Calculated properties

PBEsol predicts that a neutral Al vacancy (site 2 of 6) in Ti2CoAl3 [Pmm2] (48-atom cell) has a mean outward shift of the defect site's first shell of neighbours of -0.068 Å and a largest shift of a host atom of 0.466 Å.
LDA predicts that a sheet of ZrTe2 [P-3m1] (4 layers) has a work function of 5.16 eV.
PBE gives Si4GeC3 [No. 156] an energy of formation of 0.05 eV/atom.
PET-MAD-S 1.6 (machine-learned potential) predicts that a (010)-oriented ZnCaF4 surface [No. 65] (slab thickness = 7.1 Å) has a surface energy of 0.53 J/m2.
PBEsol gives a neutral Te interstitial in SnGeTe2 [Pm] (24-atom cell) a largest shift of a host atom of 2.043 Å.
r²SCAN predicts that the (110) surface of η-AuSn4 [Ccce] (5.7 Å film) has a surface energy of 0.34 J/m2.
MACE-MPA-0+D3(BJ) (machine-learned potential) predicts that ordered Mo0.5W0.5S2 [No. 12] has a volume of 18.0 Å³/atom.
PBEsol predicts that the (110) surface of zinc-blende AlP [F-43m] (17.5 Å film) has an ionization energy of 5.70 eV.
PBEsol predicts that Al4SnSiO10 [Amm2] has a volume of 10.2 Å³/atom.
r²SCAN gives a (11-20)-oriented BiNaS2 surface [No. 166] (slab thickness = 4.1 Å) a calculated smallest direct gap of 2.867 eV. In the lab, BiNaS2 (alloy, Fm-3m) shows a band gap of 1.4 eV (nanostructure, optical absorption).
r²SCAN gives the (11-20) surface of W2CO [P3m1] (5.9 Å film) (remark: doubtful: it includes the strain energy of another functional's geometry) a surface energy of 1.15 J/m2.
PBEsol predicts that a gallium atom occupying a cadmium lattice site in CdS [No. 139] (1-in-16 doping, with +3% equibiaxial strain parallel to (001)) has a lattice constant a of 3.937 Å, a lattice constant c of 5.260 Å, a mean distance from the doped site to its 6 nearest neighbours of 2.583 Å and a change in volume per atom of -0.566 %.
PBE+D3(BJ) gives a sheet of Sb2S3 [R-3m] (2 layers) an electron affinity of 5.11 eV.
PET-OMat-S (machine-learned potential) gives a (0001)-oriented hcp Co surface [No. 194] (slab thickness = 11.9 Å) a surface energy of 2.11 J/m2. When Co (β (HCP), P63/mmc) is measured, the mean surface energy is 2.1 J/m².
MACE-MPA-0 (machine-learned potential) gives NbW2Si6 [C2/m] a volume of 13.8 Å³/atom.
LDA predicts that ordered Zn0.25Cd0.75S [No. 215] has a density of 4.879 g/cm³, a mean distance to the nearest neighbour of 2.383 Å, a lattice constant a of 5.653 Å, a mean distance from Zn to its 4 nearest neighbours of 2.316 Å and a mean distance from Cd to its 4 nearest neighbours of 2.495 Å.
PBE0@PBE gives ZnHgCd3Te5 [No. 8] a calculated band gap of 1.54 eV.
PBEsol gives a film with its surfaces parallel to the (110) planes of CdTe (approximately 12 Å thick, with Se on the outermost Te sites) an ionization energy of 5.43 eV.
LDA predicts that a (110)-oriented InLi surface [No. 221] (slab thickness = 9.4 Å) has a calculated band gap of 0.00 eV.
r²SCAN gives a neutral aluminum-on-nickel antisite defect in AlNi2Ti [No. 225] (32-atom supercell, referenced to the pure elements) a defect formation energy of 0.85 eV.
r²SCAN gives vacancy-ordered double perovskite WRb2Cl6 a lattice constant a of 9.953 Å, a density of 3.823 g/cm³, a mean distance to the nearest neighbour of 2.629 Å and a mean distance from Rb to its 12 nearest neighbours of 3.521 Å. Experimentally, it has a = 10 Å (K2PtCl6 type, X-ray powder diffraction).
rev-vdW-DF2 gives a phosphorus atom occupying a sulfur lattice site in MoWSTe3 [No. 156] (1 out of 4) a lattice constant a of 3.450 Å, a lattice constant c of 13.50 Å, a mean distance from the doped site to its 3 nearest neighbours of 2.445 Å and a change in volume per atom of -0.416 %.
PBE gives a (10-10)-oriented 2H-ZnS surface (slab thickness = 9.8 Å) an electron affinity of 3.62 eV. As measured, ZnS (phase not stated) has an electron affinity of 3.82 eV (300 K).
r2SCAN+rVV10 predicts that AlGa3In2Sb5As [No. 8] (remark: doubtful: it includes the strain energy of another functional's geometry) has an energy of mixing from In2Ga3AlAs6 and In2Ga3AlSb6 in the Cm structure of 20.11 meV/atom.
LDA predicts that a (11-20)-oriented W3TaTi2 surface [No. 156] (slab thickness = 6.7 Å) (remark: doubtful: it includes the strain energy of another functional's geometry) has a surface energy of 3.11 J/m2.
PBE predicts that a (001)-oriented Al2Cu3 surface [No. 12] (slab thickness = 8.6 Å) has a work function of 4.30 eV.
PBE gives a film with its surfaces parallel to the (11-20) planes of GaInLi3 (approximately 9 Å thick, with Cd on the outermost In sites) a work function of 3.68 eV.
r²SCAN predicts that a neutral vacant nitrogen site in TaNaN2 [No. 166] (28-atom supercell, referenced to the pure elements) has a defect formation energy of 3.50 eV.
HSEsol predicts that a (11-20)-oriented ordered Cd0.25Zn0.75O surface [No. 156] (slab thickness = 8.2 Å) has an electron affinity of 4.60 eV.
LDA gives a boron atom occupying a germanium lattice site (site 1 of 2) in GeSi2N4 [No. 6] (1 out of 4) (remark: doubtful: it includes the strain energy of another functional's geometry) a substitution energy of 0.26 eV.
PBEsol gives a niobium atom occupying a tantalum lattice site (site 2 of 4) in AlTa2TiC2 [No. 156] (doped with 8.33% niobium) a density of states within about 0.4 eV of the Fermi level of 0.335 states/eV per atom.
SCAN predicts that a (001)-oriented B1 PbSe surface (slab thickness = 18.3 Å) has an ionization energy of 4.56 eV.